DFT results

formula	space group	system	method	remark	volume per atom [Å³/atom]	lab value
Pb₂O₃	P2₁/c	ε_[100] = +1.2%, uniaxial	GGA-PBEsol	-	15	unstrained Pb2O3 (P21/c): volume = 15.28 Å³/atom (diffraction)
Pt₄CuAl₁₀	I4/mmm	ε_[110] = +2.4%, uniaxial	SevenNet-l3i5 (machine-learned potential)	-	17	-
GeSiO₄	P1	ordered, space group P1, 25% unlike pairs	MACE-MPA-0 (machine-learned potential)	doubtful	16	-
Ca2PbCl6	P-3m1	-	GGA-PBE	-	27	-
La₂FeScO₆	P4/mmm	P = 10 GPa	GGA-PBEsol	-	11	-
IrNi₃Si₈	P4/mmm	-	GFN1-xTB (tight binding)	-	15	-
IrPt2NiSi4	Pm	-3% biaxial strain in the (001) plane	GGA-PBEsol	-	14	-
CdSnO3	R32	-1.5% biaxial strain in the (0001) plane	PBE+D3(BJ)	-	13	-
CdSnSSe	R3m	-	SevenNet-l3i5 (machine-learned potential)	-	24	-
HfZrAlN₃	P3m1	-	GGA-PBE	-	11	-
CrHf4NbN6	P-3m1	+1.2% uniaxial strain along [0001]	GGA-PBEsol	-	11	-
Na₄Br₃Cl	Pm3̄m	-	optB88-vdW	-	26	-
LaLuO3	Pnma	+3% uniaxial strain along [001]	SCAN	-	15	-
HfZr₃O₈	I4̄2m	-	PET-OMat-S (machine-learned potential)	-	11	-
WC-type NbN	P6̄m2	(0001) plane strained biaxially by +3%	GGA-PBEsol	-	11	unstrained NbN (P-6m2): volume = 10.44 Å³/atom (diffraction)
InN	-	ε_[0001] = +2.4%, uniaxial	GFN1-xTB (tight binding)	-	18	unstrained InN (P63mc): volume = 15.39 Å³/atom (diffraction)
MoPb2	I4/mmm	-	GGA-PBE	-	23	-
B1 LaS	-	-	SevenNet-l3i5 (machine-learned potential)	-	25	volume = 24.24 Å³/atom (diffraction)
double perovskite Ba₂LuNbO₆	-	-	GGA-PBE	-	15	-
monoclinic WO3	P21/c	-1% uniaxial strain along [100]	PET-OMAD-S (machine-learned potential)	-	14	unstrained WO3 (P21/c): volume = 13.22 Å³/atom (diffraction)
CSi7	Amm2	-	r²SCAN	-	17	-
Bi₃Se₄Br	C2/m	-	SevenNet-l3i5+D3(BJ) (machine-learned potential)	-	28	-
BaSrHf2O6	P4/mmm	at 10 GPa	GGA-PBEsol	-	13	-
beta-Sn	I4₁/amd	-	GFN1-xTB (tight binding)	-	22	volume = 27.05 Å³/atom (diffraction)